Crystal	Space group	Case	Method	Volume [Å³/atom]	experiment
rhombohedral Tl3BiSe3	R3m, no. 160	-	r2SCAN	31.9	-
trigonal AuCu2Sn3	P-3m1, no. 164	-	PET-OMat-S (machine-learned potential)	20.8	-
InGaAs2	P3m1	+0.8% biaxial strain in the (0001) plane	PBEsol	25.7	-
rhombohedral ordered InGa0.5Al0.5O3	R3, no. 146	under 7.5 GPa	PBE	10.5	-
tetragonal ordered LiTa0.5Nb0.5O3	P4/mmm, no. 123	-	PBEsol	12.1	-
In2NAs	P3m1	-	PBEsol	21.3	-
monoclinic SnMoS4	P21/m, no. 11	(001) plane strained biaxially by -1%	PBE+D3(BJ)	19.6	-
hexagonal iron monogermanide	-	↑↓↑↓ spin stacking of (0001) planes	LDA	13.4	FeGe (P213): volume = 12.89 Å³/atom (diffraction)
hexagonal InZn4VO7	P63/mmc, no. 194	-	PBE+U	12.5	-
monoclinic VCrSi2	P21, no. 4	-	vdW-DF	13.2	-
WZ indium monophosphide	-	-	PBE	26.4	InP (F-43m): volume = 25.03 Å³/atom (diffraction)
monoclinic Ti2NbN3	C2/m, no. 12	C2/m ordered phase, 44% dissimilar pairs	SevenNet-0 (machine-learned potential)	10.1	-